{"compound": "tetragonal cerium dicarbide", "observed": "a = 3.88, c = 6.46 Å (CaC2 type)", "method": "HSEsol", "lattice parameter a [angstrom]": 3.832, "unit cell dimension c [angstrom]": 6.432}
{"compound": "L21 Ru2HfSn", "method": "DFT-PBE", "ΔH_f [eV/atom]": -0.59}
{"compound": "MnNi", "space_group": "#123", "method": "r2SCANh", "ΔH_f [eV/atom]": -0.41}
{"compound": "B2 ScCu", "observed": "a = 3.257 Å (experimental lattice constant quoted from earlier work)", "method": "revPBE+D3", "lattice parameter a [angstrom]": 3.180}
{"compound": "calcium zinc oxysulfide", "space_group": "#186", "system": "using the r²SCAN-relaxed structure", "observed": "band gap = 3.7 eV (hexagonal)", "method": "G0W0 from r2SCAN, plus r2SCAN's shift by spin-orbit coupling", "theoretical smallest valence-to-conduction band separation at the same k-point [eV]": 4.54}
{"compound": "zinc blende boron monophosphide", "space_group": "#216", "observed": "formation enthalpy = -115.5 kJ/mol (298 K, fluorine combustion calorimetry)", "method": "vdW-DF-cx", "ΔH_f [eV/atom]": -0.45}
{"compound": "iridium(IV) sulfide", "space_group": "#62", "observed": "volume = 16.54 Å³/atom (diffraction)", "method": "MS2", "V/N [Å^3/atom]": 16.7}
{"compound": "L10 iron platinum", "observed": "formation enthalpy = -45.9 kJ/mol (give or take 0.02)", "method": "rVV10", "ΔH_f [eV/atom]": -0.18}
{"compound": "ilmenite-type magnesium metatitanate", "method": "DFT-PBE", "remark": "the highest of several in any direction", "LO(Γ) frequency [cm^-1]": 778}
{"compound": "MgAl2O4 spinel", "space_group": "Fd-3m", "observed": "volume = 9.42 Å³/atom (diffraction)", "method": "hybrid DFT (HSE06)", "V/N [Å^3/atom]": 9.4}
{"compound": "dolerophanite (copper(II) oxysulfate)", "observed": "a = 9.355, b = 6.312, c = 7.628 Å (monoclinic dolerophanite, C2/m setting, x-ray diffraction, on the paper's own axes)", "method": "DFT (r2SCAN)", "lattice parameter a [angstrom]": 9.350, "cell parameter along the b axis [angstrom]": 6.299, "unit cell dimension c [angstrom]": 7.659, "beta [degrees]": 122.53}
{"compound": "CoGa3", "space_group": "#136", "observed": "formation enthalpy = -117.6 kJ/mol (powder, 298 K, direct synthesis calorimetry)", "method": "r2SCAN0", "ΔH_f [eV/atom]": -0.07}
{"compound": "PrPt2", "space_group": "#227", "method": "revPBE+D3", "ΔH_f [eV/atom]": -0.96}
{"compound": "alpha-zirconium", "observed": "volume = 23.28 Å³/atom (diffraction)", "method": "revPBE+D3", "V/N [Å^3/atom]": 22.1}
{"compound": "RuIn3", "space_group": "#136", "observed": "Debye temperature = 258 K (single crystal, calorimetric, specific heat)", "method": "revTPSS", "sound velocity, longitudinal [km s⁻¹]": 4.52, "transverse acoustic velocity [km s⁻¹]": 2.56, "Θ_D [K]": 300}
{"compound": "wurtzite AlN", "space_group": "P63mc", "observed": "zone-centre LO phonon = 888 cm⁻¹ (wurtzite, A1 (E parallel to c))", "method": "PBE+D3", "highest vibrational frequency at Γ including longitudinal-transverse optical splitting [cm^-1]": 903}